Simulation summary

compound	symmetry	case	experiment	functional	remark	computed bandgap energy [eV]
CaCu4In	F-43m	+1.5% axial strain in the [001] direction	-	HSE06	-	0.00
MgPdO3	R-3	-	-	r²SCAN	-	1.95
CdGaSbS	R3m	(11-20)-plane biaxial strain: -0.8%	-	HSE06	-	0.90
ordered In0.25Ga0.5Al0.25As	P3m1	-	-	LDA	doubtful: the gap is so narrow that the bands may be crossed or inverted	0.05
ordered AgAlSeTe0.5S0.5	P1	-	-	CAM-B3LYP	-	4.97
RbTaOI2Br2	C2	-	-	LDA	-	0.73
Y2La2O	P4/mmm	-	-	GGA-PBEsol	-	0.00
B2AsSb	R3m	-1.5% axial strain in the [1-100] direction	-	evGW0@r2SCAN	-	1.03
HfTi2Fe6Sn3	Immm	-	-	HISS	-	2.21
ordered In0.75Al0.25P	R3m	under +0.75% shear between [11-20] and [0001]	In0.75Al0.25P (alloy, P63mc): band gap 2.05 eV (nanostructure, 300 K, cathodoluminescence)	r²SCAN	-	1.48
ZrAuIn	F-43m	-	-	HSEsol	-	0.70
Cs2MgPbTe4	I-42m	-	-	evGW@r2SCAN	-	1.57
ordered ZnSn0.5Ge0.5N2	I-4	-	-	B3LYP	-	2.27
Mo2RhNi	P4/mmm	-	-	HSE06	-	0.00
CuYSn	P63mc	-	-	HISS	-	0.00
PdO2	P-3m1	-	-	HSE06+D3(BJ)	-	2.43